Computed values

According to DFT (PBE), a (100) film of TiNbO4 (about 10 Å thick ({110} on the underlying tetragonal axes), with Se for the outermost O) has a work function of 5.06 eV.
According to DFT (LDA), a 2D sheet of rhombohedral B$_2$CTe (space group R3m, No. 160) (4 layers thick) (remark: doubtful) has a work function of 4.58 eV.
At the DFT (r2SCAN) level, the (001) surface of TiGeSi (space group C2/c) (4.3 Å film) shows a work function of 3.76 eV.
At the DFT (LDA) level, the (001) surface of tetragonal LaC2 (space group I4/mmm) (13.1 Å film) shows a work function of 4.30 eV.
At the DFT (LDA) level, orthorhombic indium(II) selenide(010) surface (space group Pnnm, No. 58) (11.1 Å thick film) shows a work function of 4.49 eV. In the lab, InSe (R3m) shows a work function of 4.5 eV ((001) face, XPS secondary-electron cutoff).
At the DFT (PBE) level, the (100) surface of Pt2GeSi (space group Pmn21) (9.1 Å film) shows a work function of 4.81 eV.
At the DFT (PBEsol) level, a 2D sheet of trigonal CoSO (space group P3m1, No. 156) (layer number N = 1) (remark: doubtful) shows a work function of 5.28 eV.
At the DFT (PBE) level, orthorhombic tantalum digermanide(001) surface (space group Fddd, No. 70) (6.7 Å thick film) shows a work function of 4.22 eV.